Computed values

According to TASK, CAtN in R3m (on the lattice of CIN) has a calculated smallest direct gap of 4.893 eV.
According to rSCAN, SrCu2O2 in I4_1/amd has a calculated smallest direct gap of 2.144 eV. In experiments on it, the band gap is 3.3 eV (tetragonal, direct).
At the DFT-HSE06 level, BaSr2CaS4 in Cmmm (-3% biaxial strain in the (001) plane, other dimensions held) shows a calculated smallest direct gap of 3.084 eV, a hole mass (harmonic mean over directions) of 0.521 m_e, an energy relative to the unstrained cell of 21.07 meV/atom and a mean in-plane stress, positive in tension of -4.291 GPa.
At the HSE06+D3 level, hexagonal HgO (+1.5% biaxial strain in the (10-10) plane) shows a calculated smallest direct gap of 2.865 eV, an energy relative to the unstrained cell of 0.856 meV/atom and a mean in-plane stress, positive in tension of 0.734 GPa.
At the DFT-HSE06 level, Hg2NCl in P63/mmc shows a calculated smallest direct gap of 2.832 eV and a hole mass (harmonic mean over directions) of 0.970 m_e.
According to BLYP, Bi2GaS4I in C2/m (on the lattice of Bi2InS4I) has a calculated smallest direct gap of 1.145 eV.
At the vdW-DF-C09 level, r-BN (+3% shear strain between [1-100] and [11-20]) shows a calculated smallest direct gap of 4.652 eV. Experimentally, BN (hexagonal (layered), P63/mmc) has a smallest direct gap of 6.42 eV (film, 300 K, photocurrent excitation spectroscopy).
At the HSE06+D3 level, Ca2PbCl6 in P-31m (-1.5% biaxial strain in the (0001) plane) shows a calculated smallest direct gap of 5.147 eV, an energy relative to the unstrained cell of 2.452 meV/atom and a mean in-plane stress, positive in tension of -0.800 GPa.
According to DSH, rhombohedral perovskite KNbO3 has a calculated smallest direct gap of 5.976 eV.
At the DFT-HSE06 level, Al7PSb6 in I-4m2 (+1.5% uniaxial strain along [100], other dimensions held) shows a calculated smallest direct gap of 1.364 eV, an energy relative to the unstrained cell of 2.093 meV/atom and a uniaxial stress, positive in tension of 1.623 GPa.
According to r2SCAN+D3(BJ), Ga2SSe2 in P-3m1 (remark: doubtful: the gap is so narrow that the bands may be crossed or inverted) has a calculated smallest direct gap of 0.640 eV.
At the r2SCAN+D3(BJ) level, C11H17NO3 in P1 shows a calculated smallest direct gap of 4.619 eV.